Compound  Symmetry  System  observed  Functional  Result
Tl2In10Sn3Te19  C2, No. 5  -  -  r²SCAN+rVV10  density 5.95 g/cm³; energy above competing phases 31 meV/atom; cohesive energy 3.00 eV/atom
Hf4CN3  Pm-3m, No. 221  spin-orbit: if heavy  -  the Boltzmann equation for a metal (on r²SCAN's electron-phonon coupling, with PBEsol's spin-orbit correction)  phonon-limited resistivity at 300 K 15.05 μΩ cm; phonon-limited resistivity at 300 K along the best direction in r2SCAN, with any correction for spin-orbit coupling 15.05 μΩ cm; ratio of the highest to the lowest resistivity by direction in r2SCAN, with any correction for spin-orbit coupling 1.00; mean free path of electrons at 300 K in r2SCAN, with any correction for spin-orbit coupling 6.1 nm; Drude lifetime of the electrons at 300 K in r2SCAN, with any correction for spin-orbit coupling 5.8 fs; resistivity at 300 K of a square wire 8 nm wide in r2SCAN, with any correction for spin-orbit coupling 23.3 μΩ cm
LiCu  Pm-3m, No. 221  -  -  r²SCAN  magnetic moment 0.00 μB per atom
Pd2Cu3  P4/m, No. 83  -  -  r²SCAN  magnetic moment 0.00 μB per atom
Hf2TiS6  C2/m, No. 12  carriers: electrons  -  HSE06  electron mass in HSE06, in the lightest direction 0.34 mₑ; electron mass in HSE06, in the heaviest direction 3.47 mₑ; assured density-of-states mass of the electrons in HSE06 1.41 mₑ; complexity factor of the electrons in HSE06 3.1; assured complexity factor of the electrons in HSE06 2.5; least vertical distance from the electrons' band to the next, near its edge, in HSE06 0.37 eV
PtTeSe  R3m, No. 160  -  -  r²SCAN+rVV10  magnetic moment 0.00 μB per atom
Pr2Sc3S6  C2/m  -  -  r²SCAN+rVV10  volume 21.9 Å³ per atom
CsNiF3  Pm-3m  -  CsNiF3 (P63/mmc): volume 17.60 Å³/atom (diffraction)  HSE06  volume 14.8 Å³ per atom
LaIr3B2  P6/mmm, No. 191  (10-11) surface plane  -  r²SCAN  surface energy 1.50 J/m²
Ge2ON2  P-62m  -  -  r²SCAN  shear modulus 40 GPa; Young's modulus 106 GPa
Th6Ni5Bi8  I-4, No. 82  -  -  r²SCAN  magnetic moment 0.00 μB per atom
TiTaRe2  P3m1, No. 156  -  -  r²SCAN  magnetic moment 0.00 μB per atom
Ga2Se5  I4/m, No. 87  (100) surface plane  -  r²SCAN+rVV10  surface energy 0.32 J/m²
Cu3HfTa3O11  Cc, No. 9  -  -  r²SCAN+U  density 8.43 g/cm³; energy above competing phases 43 meV/atom
Ba6ZrO8  Fm-3m, No. 225  -  -  r²SCAN  shear modulus 41 GPa; Young's modulus 106 GPa
NiHfGe2O7  P1  temperature: 300  -  Boltzmann equation in PET-OMat, on a structure that the potential relaxed and DFT didn't  share of the lattice thermal conductivity that is tunnelling between modes at 300 K by the Boltzmann equation in a learned potential 5.51 %; share of the heat-carrying phonons' scattering that is by four-phonon collisions at 300 K by the Boltzmann equation in a learned potential 6.4 %; free path beyond which half of the heat is carried at 300 K by the Boltzmann equation in a learned potential 35.0 nm; lattice thermal conductivity along a at 300 K by the Boltzmann equation in a learned potential 4.39 W/(m K); lattice thermal conductivity along b at 300 K by the Boltzmann equation in a learned potential 6.16 W/(m K); lattice thermal conductivity along c at 300 K by the Boltzmann equation in a learned potential 4.50 W/(m K)